{"compound": "TaRu7", "space_group": "P-6m2", "system": "neutral ruthenium vacancy defect (Vac_Ru), μ_Ru at the Ru-rich limit", "method": "r2SCAN meta-GGA", "formation energy [eV]": 2.50}
{"compound": "Si4B4O7N4H2", "space_group": "Pm", "method": "DD-r2SCANH", "calculated band gap [eV]": 8.14}
{"compound": "Pd9B", "space_group": "P-31m", "method": "r2SCAN meta-GGA", "atomic volume [Å³ per atom]": 14.3}
{"compound": "Mg15Te4Se11(401) surface", "space_group": "P2_1", "method": "r2SCAN meta-GGA", "surface formation energy [J/m2]": 0.45}
{"compound": "Y3GaN", "space_group": "Pm-3m", "method": "r2SCAN+rVV10", "elongation of the equilibrium crystal shape": 1, "flatness of the equilibrium crystal shape": 1, "fractional area of the dominant set of symmetry-equivalent faces on the Wulff polyhedron [%]": 49, "Wulff-averaged surface energy [J/m2]": 1.43, "formation energy of a 5 nm nanoparticle [eV per atom]": -0.923, "sphericity Ψ of the equilibrium particle shape": 0.94}
{"compound": "Pt5SnP", "space_group": "P4/mmm", "method": "r2SCAN meta-GGA", "magnetization M [μB per atom]": 0.00}
{"compound": "SrZrN2", "space_group": "P4/nmm", "method": "r2SCAN meta-GGA", "incompressibility [GPa]": 116}
{"compound": "TiTcGe(20-21) surface", "space_group": "P-62m", "method": "r2SCAN meta-GGA", "vacuum work function [eV]": 4.32}
{"compound": "GaAlSb2", "space_group": "P-4m2", "method": "HSE06 hybrid DFT", "valence-band Nv*K* at the HSE06 level": 1.8, "HSE06 hole effective mass along the lightest direction [m0]": 0.31, "HSE06-calculated hole mass mh along the highest-mass direction [m0]": 0.32, "smallest HSE06 direct gap between the top two valence bands near the band edge [eV]": 0.01, "assured Nv*K* for holes (HSE06)": 1.8, "assured hole density-of-states effective mass (HSE06) [m0]": 0.47}
{"compound": "bismuth selenide (Bi2Se3)", "space_group": "P2_1/m", "method": "r2SCAN+rVV10", "calculated lowest direct bandgap [eV]": 1.23, "experiment": "Bi2Se3 (rhombohedral, R-3m): band gap = 0.3 eV (single crystal)"}
{"compound": "Ti3Si2", "space_group": "P6_3/mmc", "method": "r2SCAN meta-GGA", "incompressibility [GPa]": 149}
{"compound": "Zr9Au4C6", "space_group": "R-3m", "method": "r2SCAN meta-GGA", "incompressibility [GPa]": 168}
{"compound": "RbK2Li9Nb12O24", "space_group": "P-31m", "method": "r2SCAN meta-GGA", "incompressibility [GPa]": 162}
{"compound": "BaSb2(PO4)4", "space_group": "R-3", "system": "(0001) surface", "method": "band alignment in G0W0 (on r2SCAN's bands)", "quasiparticle ionisation energy (IE) from G_0W_0 [eV]": 12.08, "one-shot GW electron affinity at the most stable facet [eV]": 7.07}
{"compound": "ZnSnAsP", "space_group": "I2_12_12_1", "method": "r2SCAN+rVV10", "mass density [g cm⁻³]": 5.10, "E_hull (compound itself excluded from the hull) [meV atom⁻¹]": 4, "E_coh [eV per atom]": 3.18}
{"compound": "Li14Zn12N13", "space_group": "R3", "method": "r2SCAN meta-GGA", "calculated band gap [eV]": 0.00}
{"compound": "TiVO4", "space_group": "P2/m", "method": "r2SCAN+U", "incompressibility [GPa]": 173}
{"compound": "TiTa2CN2(10-10) surface", "space_group": "P6_3/mmc", "method": "r2SCAN meta-GGA", "surface formation energy [J/m2]": 2.56}
{"compound": "Pb2ThO4", "space_group": "I4/mmm", "method": "r2SCAN+rVV10", "calculated band gap [eV]": 2.25}
{"compound": "Zr9Pd8N6", "space_group": "R32", "method": "r2SCAN meta-GGA", "formation energy per atom [eV per atom]": -1.18}
{"compound": "SrLaSc3RuSn2", "space_group": "P4/mmm", "method": "r2SCAN meta-GGA", "atomic volume [Å³ per atom]": 26.8}
{"compound": "lead hafnate (PbHfO3)", "space_group": "P2_1/c", "method": "HSE06 hybrid DFT", "calculated lowest direct bandgap [eV]": 3.85, "calculated band-gap energy (incl. SOC) [eV]": 3.65, "experiment": "PbHfO3 (perovskite, Pbam): band gap = 3.4 eV (optical measurement)"}
{"compound": "CaB3N4H", "space_group": "P2_1/c", "method": "r2SCAN meta-GGA", "mass density [g cm⁻³]": 2.28, "E_hull (compound itself excluded from the hull) [meV atom⁻¹]": 41, "E_coh [eV per atom]": 5.88}
{"compound": "V7S13", "space_group": "P-3", "method": "r2SCAN meta-GGA", "formation energy per atom [eV per atom]": -1.08}
{"compound": "BaCuSeF", "space_group": "P4/nmm", "method": "r2SCAN meta-GGA", "atomic volume [Å³ per atom]": 20.4}
{"compound": "AlTi15O32", "space_group": "I-4m2", "method": "r2SCAN meta-GGA", "atomic volume [Å³ per atom]": 11.3}
{"compound": "ScHf3C4", "space_group": "Pm-3m", "method": "r2SCAN meta-GGA", "atomic volume [Å³ per atom]": 12.5}
{"compound": "AgZn2AlSe4", "space_group": "I-42m", "method": "HSE06 hybrid DFT", "calculated lowest direct bandgap [eV]": 2.16, "calculated band-gap energy (incl. SOC) [eV]": 2.08, "mass density [g cm⁻³]": 5.04, "E_hull (compound itself excluded from the hull) [meV atom⁻¹]": 9}
{"compound": "Cu2CdSnTe3Se", "space_group": "Cm", "method": "r2SCANh", "formation energy per atom [eV per atom]": -0.36}
{"compound": "TaNbIr", "space_group": "Cmmm", "method": "r2SCAN meta-GGA", "atomic volume [Å³ per atom]": 16.6}
{"compound": "LiBiO2(OH)2", "space_group": "P2_1/c", "method": "r2SCAN+D4", "incompressibility [GPa]": 83}
{"compound": "Ni2PtRhO8", "space_group": "P2/m", "method": "r2SCAN meta-GGA", "mass density [g cm⁻³]": 7.85, "E_hull (compound itself excluded from the hull) [meV atom⁻¹]": 55, "E_coh [eV per atom]": 4.39, "DOS(EF) [per eV per atom]": 0.40}